1. GaN (gallium(III) nitride) (space group No. 194), pressurized to 10 GPa: GFN1-xTB (tight binding) elastic stiffness constant C44 30.92 GPa
2. LiAgCl2 (space group P4/mmm): MACE-MPA-0+D3(BJ) (machine-learned potential) elastic stiffness constant C44 10.78 GPa, Poisson's ratio (Voigt–Reuss–Hill average) 0.359, aggregate compressional wave velocity VP 3.786 km s⁻¹, S-wave velocity of the polycrystalline material 1.777 km s⁻¹, θD from elastic constants 221.2 K
3. In3As2Sb (space group I-4m2): PET-OMAD-S (machine-learned potential) elastic stiffness constant C44 29.35 GPa, Poisson's ratio (Voigt–Reuss–Hill average) 0.303, theoretical Vickers hardness (Hv, empirical model) 3.293 GPa, aggregate compressional wave velocity VP 3.702 km s⁻¹, S-wave velocity of the polycrystalline material 1.968 km s⁻¹, θD from elastic constants 210.1 K
4. Zr3Ge3N8 (space group R-3m): DFT (PBE) elastic stiffness constant C44 82.86 GPa, Poisson's ratio (Voigt–Reuss–Hill average) 0.277, aggregate compressional wave velocity VP 7.394 km s⁻¹, S-wave velocity of the polycrystalline material 4.109 km s⁻¹, θD from elastic constants 591.7 K
5. K2Al2SO3 (space group No. 166): SevenNet-0 (machine-learned potential) elastic stiffness constant C44 16.70 GPa, Poisson's ratio (Voigt–Reuss–Hill average) 0.329, aggregate compressional wave velocity VP 6.671 km s⁻¹, S-wave velocity of the polycrystalline material 3.370 km s⁻¹, θD from elastic constants 413.8 K
6. ScLuTi2O6 (space group P-3m1): MACE-MPA-0 (machine-learned potential) elastic stiffness constant C44 67.03 GPa, Poisson's ratio (Voigt–Reuss–Hill average) 0.353, aggregate compressional wave velocity VP 6.709 km s⁻¹, S-wave velocity of the polycrystalline material 3.201 km s⁻¹, θD from elastic constants 467.2 K
7. PbZnS2 (space group No. 156): DFT-LDA elastic stiffness constant C44 -31.00 GPa
8. In3P2As (space group I-4m2): GFN1-xTB (tight binding) elastic stiffness constant C44 25.17 GPa, Poisson's ratio (Voigt–Reuss–Hill average) 0.354, theoretical Vickers hardness (Hv, empirical model) 3.038 GPa, aggregate compressional wave velocity VP 4.256 km s⁻¹, S-wave velocity of the polycrystalline material 2.021 km s⁻¹, θD from elastic constants 225.5 K
9. Li4PbSe2I2 (space group P4/mmm): MACE-MPA-0 (machine-learned potential) elastic stiffness constant C44 9.28 GPa, Poisson's ratio (Voigt–Reuss–Hill average) 0.314, aggregate compressional wave velocity VP 3.225 km s⁻¹, S-wave velocity of the polycrystalline material 1.681 km s⁻¹, θD from elastic constants 182.7 K
10. CaAl2TiO6 (space group No. 123): rigid-ion Morse (force field) elastic stiffness constant C44 54.90 GPa, Poisson's ratio (Voigt–Reuss–Hill average) 0.362, aggregate compressional wave velocity VP 8.338 km s⁻¹, S-wave velocity of the polycrystalline material 3.876 km s⁻¹, θD from elastic constants 603.3 K
11. Cr2NCl (space group No. 156): PET-OMat-S (machine-learned potential) elastic stiffness constant C44 26.61 GPa, Poisson's ratio (Voigt–Reuss–Hill average) 0.280, aggregate compressional wave velocity VP 4.808 km s⁻¹, S-wave velocity of the polycrystalline material 2.659 km s⁻¹, θD from elastic constants 365.1 K
12. MnFePt6 (space group No. 123): PET-OMat-S (machine-learned potential) elastic stiffness constant C44 101.3 GPa, Poisson's ratio (Voigt–Reuss–Hill average) 0.326, aggregate compressional wave velocity VP 4.108 km s⁻¹, S-wave velocity of the polycrystalline material 2.088 km s⁻¹, θD from elastic constants 282.3 K
13. Hf4CrCN4 (space group No. 160): SevenNet-l3i5 (machine-learned potential) elastic stiffness constant C44 68.24 GPa, Poisson's ratio (Voigt–Reuss–Hill average) 0.361, aggregate compressional wave velocity VP 5.186 km s⁻¹, S-wave velocity of the polycrystalline material 2.417 km s⁻¹, θD from elastic constants 360.4 K
14. CuBSe2 (space group P3m1): PET-OMAD-S (machine-learned potential) elastic stiffness constant C44 39.77 GPa, Poisson's ratio (Voigt–Reuss–Hill average) 0.374, aggregate compressional wave velocity VP 4.566 km s⁻¹, S-wave velocity of the polycrystalline material 2.049 km s⁻¹, θD from elastic constants 266.9 K
15. Pb2SbBr (space group No. 156), keeping the Pb2SbI lattice: PET-MAD-S 1.6 (machine-learned potential) elastic stiffness constant C44 1.91 GPa, Poisson's ratio (Voigt–Reuss–Hill average) 0.292, aggregate compressional wave velocity VP 1.499 km s⁻¹, S-wave velocity of the polycrystalline material 0.812 km s⁻¹, θD from elastic constants 78.13 K
16. CoNi2TeO6 (space group No. 146): MACE-MPA-0 (machine-learned potential) elastic stiffness constant C44 56.29 GPa, Poisson's ratio (Voigt–Reuss–Hill average) 0.323, aggregate compressional wave velocity VP 6.558 km s⁻¹, S-wave velocity of the polycrystalline material 3.351 km s⁻¹, θD from elastic constants 503.4 K
17. TiTaAg2 (space group P4/mmm): PET-OMat-S (machine-learned potential) elastic stiffness constant C44 75.31 GPa, Poisson's ratio (Voigt–Reuss–Hill average) 0.349, aggregate compressional wave velocity VP 4.131 km s⁻¹, S-wave velocity of the polycrystalline material 1.990 km s⁻¹, θD from elastic constants 257.1 K
18. Cu3Au-type TiZn3: DFT-LDA elastic stiffness constant C44 89.58 GPa, Poisson's ratio (Voigt–Reuss–Hill average) 0.317, aggregate compressional wave velocity VP 5.230 km s⁻¹, S-wave velocity of the polycrystalline material 2.710 km s⁻¹, θD from elastic constants 376.0 K
19. ScAl5N6 (space group R32): MACE-MPA-0+D3(BJ) (machine-learned potential) elastic stiffness constant C44 196.5 GPa, Poisson's ratio (Voigt–Reuss–Hill average) 0.283, aggregate compressional wave velocity VP 9.958 km s⁻¹, S-wave velocity of the polycrystalline material 5.474 km s⁻¹, θD from elastic constants 837.1 K
20. ordered Cd0.2Hg0.8Te (space group No. 119): Stillinger-Weber (force field) elastic stiffness constant C44 18.58 GPa, Poisson's ratio (Voigt–Reuss–Hill average) 0.338, aggregate compressional wave velocity VP 2.871 km s⁻¹, S-wave velocity of the polycrystalline material 1.422 km s⁻¹, θD from elastic constants 147.0 K
21. ordered InTe0.25Se0.375S0.375 (space group No. 156): PET-OMat-S+D3(BJ) (machine-learned potential) elastic stiffness constant C44 10.94 GPa
22. Na5Sr2As3 (space group No. 139): MACE-MPA-0 (machine-learned potential) elastic stiffness constant C44 15.57 GPa, Poisson's ratio (Voigt–Reuss–Hill average) 0.266, aggregate compressional wave velocity VP 3.845 km s⁻¹, S-wave velocity of the polycrystalline material 2.172 km s⁻¹, θD from elastic constants 236.7 K
23. Cu2Zn3O5 (space group No. 160): MACE-MPA-0 (machine-learned potential) elastic stiffness constant C44 17.54 GPa, Poisson's ratio (Voigt–Reuss–Hill average) 0.406, aggregate compressional wave velocity VP 5.407 km s⁻¹, S-wave velocity of the polycrystalline material 2.156 km s⁻¹, θD from elastic constants 316.4 K
24. B2 RuAl (space group Pm-3m): rev-vdW-DF2 elastic stiffness constant C44 123.9 GPa, Poisson's ratio (Voigt–Reuss–Hill average) 0.278, aggregate compressional wave velocity VP 6.654 km s⁻¹, S-wave velocity of the polycrystalline material 3.690 km s⁻¹, θD from elastic constants 513.5 K; vs experimental value: Poisson's ratio 0.28 (polycrystal, experimental column of Table 8)
25. Cd6S3SeTe2 (space group No. 156): PET-OMat-S (machine-learned potential) elastic stiffness constant C44 13.19 GPa
26. fcc iridium: DFT (PBEsol) elastic stiffness constant C44 285.1 GPa, melting point 2579 K, Poisson's ratio (Voigt–Reuss–Hill average) 0.243, aggregate compressional wave velocity VP 5.614 km s⁻¹, S-wave velocity of the polycrystalline material 3.271 km s⁻¹, θD from elastic constants 447.4 K; vs experimental value: C44 256 GPa (fcc, 298 K), melting point 2454 °C (fcc), Poisson's ratio 0.2495 (298 K, quasi-isotropic), longitudinal speed of sound 5380 m/s (fcc, 293 K), transverse speed of sound 3.14 km/s (cubic, 0 K), Debye temperature 420 K (calorimetric, limit T to 0 K)
27. GdMn2AlAs (space group No. 107): SevenNet-0 (machine-learned potential) elastic stiffness constant C44 38.29 GPa, Poisson's ratio (Voigt–Reuss–Hill average) 0.374
28. Ge3S2Se (space group P-3m1): PET-OMAD-S (machine-learned potential) elastic stiffness constant C44 60.05 GPa, Poisson's ratio (Voigt–Reuss–Hill average) 0.276, aggregate compressional wave velocity VP 4.822 km s⁻¹, S-wave velocity of the polycrystalline material 2.682 km s⁻¹, θD from elastic constants 328.6 K
29. Cr3Co3Bi2 (space group No. 187): MACE-MPA-0 (machine-learned potential) elastic stiffness constant C44 26.73 GPa
30. Fe6PtNi5 (space group No. 123): EAM (force field) elastic stiffness constant C44 100.5 GPa
31. PbSi2N4 (space group No. 122): PET-OMat-S (machine-learned potential) elastic stiffness constant C44 120.0 GPa, Poisson's ratio (Voigt–Reuss–Hill average) 0.299, aggregate compressional wave velocity VP 6.688 km s⁻¹, S-wave velocity of the polycrystalline material 3.580 km s⁻¹, θD from elastic constants 519.0 K
32. InGa3Al2N6 (space group P3m1): PET-OMAD-S (machine-learned potential) elastic stiffness constant C44 78.17 GPa